Calculated properties

HISS predicts that ZnSm2Y (P4mm) (on the lattice of MgSm2Y) has a magnetization M of 3.52 μ_B/atom.
DFT (PBEsol) gives BaCrF6 (R-3m) (+1% biaxial strain in the (0001) plane) a magnetization M of 0.25 μ_B/atom.
r2SCAN meta-GGA gives CrWPt2 (C2/m) a magnetization M of 0.65 μ_B/atom.
LDA (VWN) predicts that TiReSSe₃ (#156) has a magnetization M of 0.00 μ_B/atom.
Measurements on unstrained Co2FeAl (Fm-3m) find a saturation moment per atom of 1.35 μB (polycrystal, 4.2 K, SQUID magnetometry). DFT (PBEsol) gives Co₂FeAl intermetallic (#225) (uniaxial strain ∥ [001]: -3.6%) a magnetization M of 1.23 μ_B/atom.
HSE06 hybrid DFT gives vanadium ruthenium tantalum oxide (VRuTaO₆) (#102) a magnetization M of 0.22 μ_B/atom.
DFT (PBEsol) predicts that Nd₂Ni₂GeSi (#187) has a magnetization M of 1.01 μ_B/atom.
HSE12s gives chromium platinum gallium sulfide (Cr₄PtGaS₈) (#216) (remark: doubtful: the run may have ended in a false, metastable or unconverged electronic or spin state) a magnetization M of 0.93 μ_B/atom.
DFT-LDA predicts that Co₂NiAl intermetallic (#123) has a magnetization M of 0.63 μ_B/atom.
r2SCAN meta-GGA gives Ti3InO (Pm-3m) a magnetization M of 0.58 μ_B/atom.
r2SCAN+rVV10 predicts that MnGe₂SeTe₂ (#156) (remark: not the ground state) has a magnetization M of 0.83 μ_B/atom.
WC gives Nb₂FeMn intermetallic (#225) a magnetization M of 0.24 μ_B/atom.
HSE12s gives V₂S₃Te (#156) (keeping the Ge₂S₃Te lattice) a magnetization M of 0.43 μ_B/atom.
HSE06 hybrid DFT predicts that Pt₇Ni₂ intermetallic (#162) has a magnetization M of 0.52 μ_B/atom.
PBEsol+SOC gives CoRuAg intermetallic (#107) a magnetization M of 0.31 μ_B/atom.
sX-LDA predicts that sodium molybdenum chloride (NaMoCl₆) (#148) (ε = +3% along [0001], all other strain components zero) has a magnetization M of 0.12 μ_B/atom.
DFT (PBEsol) predicts that Ag₂MnSiS₃Se (#8) has a magnetization M of 0.62 μ_B/atom.
r2SCAN meta-GGA predicts that calcium iron lead oxide (Ca₃Fe₂PbO₉) (#164) (keeping the Ba₃Fe₂PbO₉ lattice) has a magnetization M of 0.53 μ_B/atom.
HSE06 hybrid DFT gives rhombohedral vanadium trioxide (-2% equibiaxial strain in (11-20)) (remark: doubtful: it relaxed to a cell whose proportions differ from the given one's by over 8%) a magnetization M of 0.80 μ_B/atom.
DFT (PBEsol) gives Sc₄RhIn intermetallic (#123) a magnetization M of 0.27 μ_B/atom.
WC gives chromium disilicide (CrSi₂) (#123) (remark: not the ground state) a magnetization M of 0.52 μ_B/atom.
DFT-LDA gives L12 CrPd₃ (ε = -1.5% along [001], all other strain components zero) a magnetization M of 0.00 μ_B/atom.
HSE06 hybrid DFT gives calcium manganese chromium selenide (CaMnCr₄Se₈) (#216) (uniaxial strain ∥ [111]: -1%) a magnetization M of 1.21 μ_B/atom.
SCAN+rVV10 gives Sr₂RuBO₆ (#225) (remark: not the ground state) a magnetization M of 0.30 μ_B/atom.
DFT (PBEsol) predicts that Sc₅FePo₆ (#162) (remark: not the ground state) has a magnetization M of 0.26 μ_B/atom.
DFT-LDA predicts that Fe₂CoNi₃ intermetallic (#10) (keeping the Fe₂CoPt₃ lattice) has a magnetization M of 1.58 μ_B/atom.
r2SCAN meta-GGA predicts that stannite-type CuMn₂InSe₄ (#121) (-2.25% equibiaxial strain in (001), other strain components zero) has a magnetization M of 0.00 μ_B/atom.
BLYP predicts that Sr2FeO2F2 (I4/mmm) has a magnetization M of 0.46 μ_B/atom.
BEEF-vdW predicts that vanadium chromium selenide (V₃CrSe₈) (#164) has a magnetization M of 0.44 μ_B/atom.
Experimentally, Fe2AlB2 (Cmmm) has a net moment of 0.48 μB/atom (at 2 K, by magnetometry, on a single crystal). TPSS predicts that Fe2AlB2 (Cmmm) has a magnetization M of 0.55 μ_B/atom.
DFT-LDA predicts that MgLa2FeSe6 (R-3) has a magnetization M of 0.00 μ_B/atom.
HISS predicts that W₃Fe intermetallic (#65) has a magnetization M of 0.61 μ_B/atom.